Simulation summary

According to PBEsol+D3, C4H7I2NS2 [Cc, #9] (under an applied pressure of 5 GPa) has a direction-averaged hole mass mh (harmonic mean) of 1.664 m₀.
At the DFT-LDA level, CuFeSb [P4/nmm, #129] shows a D(E) averaged from about 0.2 eV below to about 0.2 eV above EF of 0.623 states/eV per atom, a DOS spin polarization near EF of -24.92 % and a largest local magnetic moment (spin contribution) of 2.231 μ_B. As measured, CuFeSb (P4/nmm) has an ordered moment of 1.5 μB (for Fe, neutron powder diffraction).
At the SevenNet-l3i5 (machine-learned potential) level, Ag3La4Ru [Pmm2, #25] shows a V/N of 27.8 Å3/atom.
According to r²SCAN, CsSbCl6 [R-3m] has a V/N of 33.2 Å3/atom.